First-principles data

Crystal & Symmetry & Theory & Calculated energy gap [eV] & experiment \\
\hline
InGa3N4 & P3m1 & HSE06 & 1.86 & In0.25Ga0.75N (alloy, wurtzite, P63mc): band gap = 2.71 eV (film, spectroscopic ellipsometry) \\
CoHfF6 & R-3m & r2SCAN+U & 4.02 & - \\
Ca4Sb2S & I-42d & r2SCAN+rVV10 & 1.47 & - \\
ZrSe2Br2 & C2/m & HSE06 & 1.92 & - \\
KNi2In9 & P6/mmm & r2SCAN & 0.00 & - \\
La2HfO5 & C2/c & HSE06 & 4.86 & - \\
NaSnSb & P63mc & HSE06 & 0.13 & - \\
Tl2MgHfO6 & R3 & HSE06 & 2.35 & - \\
CsFeTiSe3 & P21/m & HSE06 & 0.96 & - \\
K2GeS6O21 & P-3 & HSE06 & 6.22 & - \\
Tl3CrF6 & P21/c & r2SCAN+U & 3.25 & - \\
Na3Pu2SbTe6 & C2/m & HSE06 & 1.90 & - \\
LaAl3AmO7 & P21 & r2SCAN & 0.19 & - \\
CsK2BS3 & Pmmn & HSE06 & 3.53 & - \\
CsCeSiS4 & Pnma & HSE06 & 3.44 & - \\
La2GdSb3 & P-3m1 & HSE06 & 0.00 & - \\
MnCr2TaO8 & Cmmm & HSE06 & 1.02 & - \\
Na3Sr2TaO6 & C2/m & r2SCAN & 4.36 & - \\
ZnAu2GeTe4 & I-42m & HSE06 & 0.00 & - \\
CsBeMnSe3 & Cmcm & HSE06 & 0.00 & - \\
NaSb2F7·H2O & P21/c & HSE06 & 5.88 & - \\
CaY3 & P4/mmm & r2SCAN & 0.00 & - \\
BaLa2MnS5 & I4/mcm & HSE06 & 2.26 & - \\
Na3LiU2Se6 & C2/m & HSE06 & 2.26 & - \\